* monoclinic TcCCl$_{7}$ (C2/m): r2SCAN+rVV10 volume 23.5 Å³ per atom
* monoclinic WFeSrBaO$_{6}$ (Cm): r2SCAN+U (remark: the crystal is unstable) energy to give off O2 6.14 eV per molecule
* trigonal Tl$_{2}$S (P-3m1): r2SCAN+rVV10 volume 30.0 Å³ per atom [experimental value: volume = 28.71 Å³/atom (diffraction)]
* rhombohedral Sn$_{2}$SrSb$_{2}$ (R-3m): r2SCAN+rVV10 net magnetic moment 0.00 μB per atom
* trigonal Pt$_{3}$Ni$_{2}$ (P-3m1): r²SCAN bulk modulus 230 GPa
* GeS2 (P3121): HSE06 calculated band gap 3.02 eV [experimental value: GeS2 (phase not stated): band gap = 3.4 eV]
* C14 Fe$_{2}$Hf (P6$_{3}$/mmc): r²SCAN bulk modulus 150 GPa
* tetragonal Hf$_{2}$Ca$_{3}$Ge (P4/nmm): r²SCAN volume 30.1 Å³ per atom